Mn5Ge3 (P63/mcm): theory against experiment

### Band gap
| source | value | notes |
|---|---|---|
| lab | 0 eV | metallic, no gap |
| AM05 | 0.00 eV | calculated |
| PBE | 0.00 eV | calculated |
| r2SCAN+rVV10 | 0.00 eV | calculated |
| PBEsol | 0.00 eV | calculated |
| r2SCAN | 0.00 eV | calculated |
| WC | 0.00 eV | calculated |

### Net moment
| source | value | notes |
|---|---|---|
| lab | 1.56 μB | saturation moment per atom, Mn5Si3 type |
| lab | 1.62 μB/atom | on a bulk sample |
| AM05 | 1.664 μB/atom | calculated |
| r2SCAN | 1.919 μB/atom | calculated |
| WC | 1.704 μB/atom | calculated |
| r2SCAN+rVV10 | 1.894 μB/atom | calculated |
| PBEsol | 1.659 μB/atom | calculated |
| PBE | 1.653 μB/atom | calculated |

### Lattice constant c
| source | value | notes |
|---|---|---|
| lab | 5.05 Å | hexagonal |
| PBE | 4.972 Å | calculated |

### Resistivity at 300 K
| source | value | notes |
|---|---|---|
| lab | 245 μΩ cm | single crystal, 320 K, PPMS resistivity |
| PBEsol | 95 μΩ cm | calculated |

### Lattice constant a
| source | value | notes |
|---|---|---|
| lab | 7.184 Å | hexagonal D8_8 (Mn5Si3 type), 300 K, diffraction |
| lab | 7.18 Å | Mn5Si3 type |
| PBE | 7.139 Å | calculated |